First-principles data

Crystal & Space group & Case & Method & Calculated bandgap energy [eV] & observed \\
\hline
ordered Mg$_{0.25}$Zn$_{0.75}$O & Cmmm, orthorhombic & - & HLE17 & 2.64 & Mg0.25Zn0.75O (alloy, P63mc): band gap 3.83 eV (film, optical absorption) \\
Ta$_{5}$Ti & C2/m, monoclinic & - & DFT (LDA) & 0.00 & - \\
RbTlSb2S4 & C2 & - & SG4 & 1.15 & - \\
GaS & R-3m, rhombohedral & uniaxially strained by -2% along [11-20] & r2SCAN+rVV10 & 1.91 & GaS (3-layer polytype, R-3m): band gap 2.55 eV (film, room-temperature photoluminescence) \\
Ni6InSb & P-6m2 & - & hybrid DFT (HSE06) & 0.00 & - \\
GeHfO$_{4}$ & C222$_{1}$, orthorhombic & - & HSE03 & 5.92 & - \\
Li$_{3}$SbO$_{4}$ & P-43n, cubic & - & hybrid DFT (HSE06) & 4.35 & - \\
MgSrBaB$_{2}$S$_{6}$ & Cm, monoclinic & - & DFT (r2SCAN) & 2.03 & - \\
NbKO$_{3}$ & P4mm, tetragonal & -4.5% axial strain along [001] at fixed cross-section & DD-RSH-CAM & 3.71 & - \\
YbCs$_{2}$Cl$_{4}$ & I4/mmm, tetragonal & - & DD-RSH-CAM+SOC & 6.70 & - \\
MgMoN2 & P63/mmc & -1% uniaxial strain along [0001] & r2SCAN+SOC & 0.75 & - \\
TaAgCl$_{6}$ & R-3, rhombohedral & (0001)-plane biaxial strain: -0.75% & RS-DDH+SOC & 4.03 & - \\
ZrOSe & P4/nmm, tetragonal & fixed ZrOS cell & hybrid DFT (HSE06) & 0.93 & - \\
In$_{4}$AsBi$_{3}$ & P-43m, cubic & - & r2SCAN+D3(BJ) & 0.00 & - \\
NiZn2Al6 & P-62m & - & hybrid DFT (HSE06) & 0.00 & - \\
Zr$_{2}$BS & P6$_{3}$/mmc, hexagonal & - & DFT (r2SCAN) & 0.00 & - \\